Simulation summary

The (001) surface of rock-salt BaS in Fm-3m (12.9 Å film) was studied in DFT (PBE), where its valence band maximum below the vacuum level equals 4.2 eV. Experimentally, BaS (cubic, Fm-3m) has an ionisation energy of 4.9 eV (298 K, photoelectric threshold).
Within LAK, the (100) surface of Al3As2Bi in I-4m2 (4.2 Å film) is found to have a valence band maximum below the vacuum level of 4.7 eV.
Within DFT (PBE), wurtzite InP(112̄0) surface in P6₃mc, no. 186 (8.4 Å thick) is found to have a valence band maximum below the vacuum level of 5.4 eV. When InP (phase not stated) is measured, the ionisation energy is 5.69 eV (photothreshold).
The (101̄0) surface plane of cadmoselite (CdSe) (7.5 Å thick) was studied in PBE+D3(BJ), where its valence band maximum below the vacuum level equals 5.7 eV. Experiment gives CdSe (P63mc) an ionisation energy of 6.6 eV (photoemission threshold).
Within DFT (PBEsol), the (100) surface of HfTiO4 in Pmn21 (5.8 Å film) is found to have a valence band maximum below the vacuum level of 7.6 eV.
The (100) surface plane of O₂Ti(B) (11.6 Å thick) was studied in HSE06 hybrid DFT (remark: doubtful: the cell's symmetry or starting geometry may have kept it from a lower structure), where its valence band maximum below the vacuum level equals 7.0 eV. In experiments on TiO2 (phase not stated), the ionisation energy is 7.3 eV.
Within HSE06@PBE, the (11-20) surface of HfSiC2 in P3m1 (5.0 Å film) is found to have a valence band maximum below the vacuum level of 4.0 eV.
Au₄F₃N₃(100) surface in C2, no. 5 (13.4 Å thick) was studied in RPBE+D3, where its valence band maximum below the vacuum level equals 5.2 eV.
The (11-20) surface of Sc3C2F in P-3m1 (8.3 Å film) was studied in DFT (PBEsol), where its valence band maximum below the vacuum level equals 3.3 eV.
Cd₃S₂Se(110) surface in Cmc2₁, no. 36 (12.6 Å thick) was studied in r2SCAN meta-GGA, where its valence band maximum below the vacuum level equals 6.3 eV.
Within WC, ordered Cs₀.₂₅K₀.₇₅Cl(112̄0) surface in R3̄m, no. 166 (9.2 Å thick) is found to have a valence band maximum below the vacuum level of 5.5 eV.
wurtzite AsIn(112̄0) surface (10.7 Å thick) was studied in PBEsol+D3(BJ), where its valence band maximum below the vacuum level equals 5.0 eV. Experiment gives AsIn (F-43m) an ionisation energy of 5.3 eV (photoemission threshold).
Within DFT-LDA, a 2D form of ordered GaTe₀.₁₂₅Se₀.₃₇₅S₀.₅ (remark: doubtful) is found to have a valence band maximum below the vacuum level of 6.1 eV.
Within rev-vdW-DF2, a 2D form of CdCl₂ is found to have a valence band maximum below the vacuum level of 8.1 eV.
The (100) surface of In5P3As2 in I-4m2 (4.3 Å film) was studied in DFT (PBE), where its valence band maximum below the vacuum level equals 5.2 eV.
Within PBE+D3, a 2D form of MgO₃Sn₂ in C2/m, no. 12 (1 monolayer) is found to have a valence band maximum below the vacuum level of 4.6 eV.